Calculated properties

At the r²SCAN level, ordered GaP₀.₇₅As₀.₂₅ (Amm2) (remark: without LO-TO splitting) shows a highest zone-center phonon of 363 cm⁻¹.

According to WC, alpha-germanium(II) telluride (R3m) (under biaxial strain of +1.5% in the (0001) plane) (remark: without LO-TO splitting) has a highest zone-center phonon of 115 cm⁻¹. Measurements on unstrained GeTe (rhombohedral, R3m) find a highest zone-centre phonon of 122 cm⁻¹ (A1 mode, Raman).

According to GW (G₀W₀@PBE), cubic perovskite strontium titanium trioxide has a calculated smallest direct gap of 3.679 eV. Experimentally, it has a smallest direct gap of 3.75 eV (perovskite, ellipsometry).

At the RPBE level, vanadium metal (Im3̄m) shows an elastic constant C44 of 30.14 GPa, a Poisson's ratio (Hill average) of 0.394, a longitudinal speed of sound in a polycrystal of 6.059 km/s, a transverse speed of sound in a polycrystal of 2.537 km/s and an elastic Debye temperature of 355.4 K. Measurements on V (Im-3m) find a C44 of 43 GPa (single crystal, 300 K), a Poisson's ratio of 0.3617 (298 K, quasi-isotropic), a longitudinal speed of sound of 6.02 km/s, a transverse speed of sound of 2.78 km/s (polycrystal, 293 K) and a Debye temperature of 380 K (low-temperature value).

At the PBEsol level, LaCuS2 (P21/c) (+2% uniaxial strain along [010], other dimensions held) shows an electron effective mass of 0.46 electron masses.

At the PBE+D3 level, CaIn2Si2 (P4mm) (+1% biaxial strain in the (001) plane) (remark: doubtful) shows a density of states within about 0.2 eV of the Fermi level of 0.176 states/eV per atom.

At the r2SCAN+D3(BJ) level, red mercury diiodide shows a lattice constant a of 4.419 Å, a lattice constant c of 12.56 Å, a density of 6.151 g/cm³ and a mean distance to the nearest neighbour of 2.825 Å. Experimentally, it has a = 4.36, c = 12.34 Å and a density of 6271 kg/m³, or 6.271 g/cm³.

According to MACE-MPA-0 (machine-learned potential), HfZr2TiO8 (Amm2) has a volume of 11.3 Å³ per atom.

According to PET-OMat-S (machine-learned potential), MnCoB2 (I-4m2) has a volume of 8.0 Å³ per atom.

At the SCAN level, cubic lead(II) zirconate (Pm3̄m) shows a shear modulus (Hill average) of 85.65 GPa, a Young's modulus (Hill average) of 220.8 GPa, an elastic constant C11 of 335.6 GPa, an elastic constant C12 of 93.59 GPa and an elastic constant C44 of 67.77 GPa. Experimentally, it has a C11 of 180 GPa (cubic perovskite, single crystal, paraelectric phase, just above Tc, slightly clamped, Brillouin light scattering) and a C44 of 62.6 GPa (cubic perovskite, single crystal, paraelectric phase, close to the antiferroelectric transition temperature, Brillouin light scattering).

At the r2SCAN+rVV10 level, WSSe (P6̄m2) (P6̄m2 chemical order, 30% hetero-pairs) shows a calculated band gap of 0.92 eV. In experiments on WSSe (P3m1), the optical gap is 1.84 eV (film, 1 layer, photoluminescence band centre).

According to PBEsol, IrAl₃ (Pm3̄m) has a bulk modulus of 166 GPa.

At the HSE06@PBE level, AlB₅P₆ (Cm) (under uniaxial strain of +1.6% in the [100] direction) shows a calculated smallest direct gap of 2.283 eV.

At the PBEsol level, Rb₅PBr₂ (P4/mmm) shows a density of 2.175 g/cm³, a mean distance to the nearest neighbour of 3.332 Å, a lattice constant a of 6.014 Å, a lattice constant c of 13.05 Å and a mean distance from the Br site to its 5 nearest neighbours of 3.287 Å.

According to r²SCAN, MoSiC₂ (P6₃mc) (under uniaxial strain of +2% in the [0001] direction) has a calculated band gap of 0.00 eV.

According to PET-OMAD-S (machine-learned potential), CuSn (P6₃/mmc) (at the lattice parameters of AuSn) has a lowest optical phonon at the zone centre (negative if imaginary) of 70.26 cm⁻¹.